{"formula": "NpSbTe", "sg": "P4/nmm", "xc": "HSE06", "density of electronic states g(E) within roughly 0.2 eV on either side of the Fermi level [states/eV per atom]": 0.159, "spin polarization near the Fermi level [%]": 41.84, "largest single-site spin moment (m_max) [μB]": 3.822}
{"formula": "Sr2CdBi2", "sg": "Cmc2_1", "xc": "PBEsol", "cell volume per atom [Å^3/atom]": 34.2}
{"formula": "ordered Cd0.875Mg0.125S0.75Se0.25", "sg": "P3m1", "xc": "SevenNet-0 (machine-learned potential)", "remark": "without LO-TO splitting", "highest-frequency Γ mode without LO–TO splitting [1/cm]": 327}
{"formula": "C18H10Cl2O2S2", "sg": "P-1", "case": "external pressure of 4.5 GPa", "xc": "rVV10", "remark": "doubtful: the cell isn't fully relaxed", "cell volume per atom [Å^3/atom]": 9.3, "measured": "C18H10Cl2O2S2 (P-1) at ambient pressure: volume = 11.20 Å³/atom (130 K, diffraction)"}
{"formula": "Li2InGaSe4", "sg": "I-42m", "xc": "PBEsol", "remark": "without LO-TO splitting", "highest-frequency Γ mode without LO–TO splitting [1/cm]": 409}
{"formula": "CoNiCu3Al5", "sg": "P4mm", "xc": "MACE-MPA-0 (machine-learned potential)", "remark": "without LO-TO splitting", "highest-frequency Γ mode without LO–TO splitting [1/cm]": 345}
{"formula": "SrMg2Ir4Si4", "sg": "I-42m", "case": "-3% uniaxial strain along [100]", "xc": "LDA", "density of electronic states g(E) within roughly 0.4 eV on either side of the Fermi level [states/eV per atom]": 0.385}
{"formula": "Hg2PbBi5", "sg": "Cm", "case": "+2.4% biaxial strain in (010), no Poisson relaxation", "xc": "r2SCAN", "density of electronic states g(E) within roughly 0.2 eV on either side of the Fermi level [states/eV per atom]": 0.468}
{"formula": "TaMo2Te6", "sg": "P-6m2", "xc": "vdW-DF3-opt1", "density of electronic states g(E) within roughly 0.2 eV on either side of the Fermi level [states/eV per atom]": 0.371}
{"formula": "rutile VO2", "sg": "P42/mnm", "case": "+4.5% shear strain between [001] and [100]", "xc": "r2SCAN", "theoretical bandgap [eV]": 0.00, "measured": "unstrained VO2 (monoclinic): band gap = 0.6 eV (semiconducting phase, approximate value)"}
{"formula": "CrPt3Se8", "sg": "C2/m", "xc": "PBEsol+DMFT", "long-time d-shell moment in the paramagnet (maximum over sites) [μB]": 3.194, "max. instantaneous d moment [μB]": 3.424}
{"formula": "HfBi", "sg": "P2_13", "xc": "mBEEF", "density of electronic states g(E) within roughly 0.2 eV on either side of the Fermi level [states/eV per atom]": 0.443}